hcp Sc (space group P63/mmc), at 6 GPa by PBEsol (remark: without LO-TO splitting) => highest optical phonon frequency at Γ 269 cm-1 [experiment: Sc (P63/mmc) at ambient pressure: highest zone-centre phonon 230.5 cm⁻¹ (inelastic neutron scattering)]
ordered Sn0.5Ge0.5S0.25Se0.75 (space group No. 6), +2.4% biaxial strain in the (001) plane, other dimensions held by PBE0 => calculated energy gap 1.85 eV
cubic ZrO2 (space group Fm-3m) by PBEsol => Hill shear modulus 110.2 GPa, VRH-averaged elastic modulus E 289.0 GPa, elastic tensor component C12 107.1 GPa, elastic tensor component C44 66.48 GPa, Poisson's ratio ν_H in the Hill approximation 0.311 [experiment: Young's modulus 200 GPa (cubic, ceramic, 293 K), C12 110 GPa (cubic, single crystal), C44 60 GPa (cubic, single crystal), Poisson's ratio 0.31 (cubic, 298 K); ZrO2 (monoclinic, P21/c): shear modulus 97 GPa (polycrystal, extrapolated to zero porosity)]
Zn2HgCd3Te6 (space group No. 156) by Stillinger-Weber (force field) => minimum optical phonon frequency ω_min at the Γ point (imaginary modes negative) 22.50 cm-1
V3MoW2Si3 (space group No. 107) by PET-MAD-S 1.6 (machine-learned potential) => mean atomic volume 13.9 A^3/atom
MoSSe, 2D form by PBE0@PBE (remark: doubtful) => ionization potential 6.57 eV
rocksalt TiN (space group No. 225), +0.8% uniaxial strain along [111] by LDA => D(E) averaged from about 0.2 eV below to about 0.2 eV above E_F 0.396 states/eV per atom, average band velocity magnitude at E_F 7.399 10⁵ m/s, energy relative to the unstrained structure 0.832 meV/atom, σ (uniaxial, tension positive) 3.586 GPa
MgNaAs (space group No. 129), at 1 GPa by PET-OMAD-S (machine-learned potential) => mean atomic volume 22.2 A^3/atom [experiment: MgNaAs (P4/nmm) at ambient pressure: volume 23.18 Å³/atom (diffraction)]